With r2SCAN, we obtain for ordered GaP0.2As0.8 [#119] (cell parameters taken from In5PAs4) a lowest optical phonon at the zone centre (negative if imaginary) of 55.36 cm⁻¹. Calculations on chromium monogermanide [#198] (under biaxial strain of +0.5% in the (001) plane) with HISS yield a net moment of 1.95 μB/atom. Calculations on B19 TiPt (applied [100]–[010] shear of +2.25%) with r2SCAN (remark: without LO-TO splitting) yield a top optical phonon of 257 cm-1. Calculations on Zr2TaNbGe2 [#71] (under biaxial strain of +1.5% in the (001) plane) with r2SCAN (remark: without LO-TO splitting) yield a top optical phonon of 257 cm-1. With PBEsol+D3, we obtain for MgPbF6 [#148] a lowest optical phonon at the zone centre (negative if imaginary) of 103.3 cm⁻¹. With PBEsol, we obtain for ZrRu2Zn [#123] an energy of formation of -0.28 eV/atom. Calculations on Rh2AgGa3 [P4/mmm] with SevenNet-l3i5 (machine-learned potential) (remark: doubtful: it relaxed to a cell whose proportions differ from the given one's by over 8%; without LO-TO splitting) yield a top optical phonon of 197 cm-1. When CrSe2 (1H (trigonal prismatic) monolayer, P63/mmc) is measured, the band gap is 0.75 eV (monolayer, film, nanostructure, scanning tunneling spectroscopy). Calculations on chromium diselenide [#166] with rVV10 yield a calculated band gap of 0.00 eV. Calculations on HfPtNiAl [#216] with r2SCAN yield a volume of 15.3 Å³/atom. Calculations on In4BiSb3 [#107] with PBEsol (remark: doubtful: it relaxed to a cell whose proportions differ from the given one's by over 8%) yield a volume of 28.0 Å³/atom. With r2SCAN, we obtain for PdAlO2 [R-3m] a density of states within about 0.2 eV of the Fermi level of 0.110 states/eV per atom. With PBEsol+DMFT, we obtain for Sc2MnRu2Sn [P-3m1] a calculated band gap of 0.00 eV.